Calculated properties

* VSnSe$_{4}$ [#12], atomically thin sheet, 1 layer thick: PBE+D3(BJ) total magnetic moment per atom 0.17 μ_B/atom
* CaPd2Si2 [I4/mmm], neutral Pd vacancy, 25-atom cell: GGA-PBEsol mean outward relaxation of the nearest neighbours around the defect -0.092 Å, largest displacement of a host atom 0.102 Å
* cubic Laves phase NaAu$_{2}$: optB86b-vdW N(E) within ~0.4 eV of E$_{F}$ 0.261 states/eV per atom
* In$_{2}$GaAlP$_{4}$ [#156], neutral P vacancy defect (next to 3 Al and 1 In), 32 atoms per supercell: HSE03 (remark: doubtful) total spin magnetic moment of the cell 0.500 μ_B, maximum local spin moment 0.036 μ_B
* stishovite (silica) [#136], (100) surface plane, 10.5 Å thick layer: RPBE+D3 (remark: doubtful: it includes the strain energy of another functional's geometry) surface formation energy 1.30 J/m2; vs experiment: SiO2 (amorphous): mean surface energy = 0.26 J/m² (296 K, total surface energy, anhydrous, heat of solution)
* WTiS$_{4}$ [#74]: r2SCAN+D3(BJ) average volume per atom 18.2 Å3/atom
* HfWN$_{2}$ [#187]: SevenNet-l3i5 (machine-learned potential) (remark: doubtful: it relaxed to a cell whose proportions differ from the given one's by over 8%) elastic constant C$_{44}$ 116.3 GPa, VRH Poisson's ratio 0.397, longitudinal wave velocity of the polycrystalline aggregate 5.631 km/s, v$_{t}$ (polycrystal) 2.329 km/s, Θ$_{D}$ (elastic) 353.1 K
* HfTaSe4 [P2/m], sheet, 3 layers: r2SCAN+rVV10 N(E) within ~0.2 eV of E$_{F}$ 0.350 states/eV per atom
* buetschliite (K$_{2}$CaC$_{2}$O$_{6}$), neutral C vacancy defect, vs. pure elements, 33 atoms/cell: SevenNet-0 (machine-learned potential) defect formation energy 7.71 eV
* nickeline (nickel arsenide) [#194], (11$\bar{2}$0) surface plane, 5.5 Å thick layer: revPBE N(E) within ~0.4 eV of E$_{F}$ 0.667 states/eV per atom
* Ti2SiGe [Pm], As substituting for Si (site 1 of 4), 1 in 8: GGA-PBEsol a-axis lattice constant 7.466 Å, b lattice parameter 3.632 Å, lattice constant c 8.908 Å, mean dopant–neighbour distance over the 12 closest atoms 2.806 Å, ΔV$_{atom}$/V$_{atom}$ 0.731 %
* rutile tin dioxide, (100) surface plane, 4.8 Å thick layer: GGA-PBE surface formation energy 1.07 J/m2
* Sr$_{2}$PH [#156], Sr-site Ca (6-fold site), site fraction 1/18: GGA-PBE computed maximum bandgap in the neighbourhood of the Fermi energy 1.691 eV, computed highest occupied to lowest unoccupied eigenvalue gap 1.691 eV
* Al$_{7}$P$_{3}$As$_{2}$Sb$_{2}$ [#160], neutral Sb vacancy defect (site 1 of 2), vs. pure elements, 56 atoms/cell: r²SCAN (remark: doubtful) defect formation energy 3.09 eV
* Co4Cu7Si [P-43m]: GGA-PBE N(E) within ~0.4 eV of E$_{F}$ 1.131 states/eV per atom, spin polarisation of the electronic states near the Fermi level -57.15 %, maximum local spin moment 1.060 μ_B, ΔE$_{mix}$ vs. Fm$\bar{3}$m CoSi$_{2}$ and Fm$\bar{3}$m CoCu$_{2}$ -12.91 meV atom⁻¹
* BaSe2 [C2/c]: LDA a-axis lattice constant 9.424 Å, b lattice parameter 4.793 Å, lattice constant c 9.130 Å, density ρ 5.321 g/cm^3, average nearest-neighbor distance 2.692 Å, mean Se NN distance 2.446 Å; vs experiment: a = 9.82, b = 4.929, c = 9.335 Å (powder, Guinier X-ray diffraction, on the paper's own axes), density = 4.94 g/cm³ (ThC2 type, X-ray diffraction)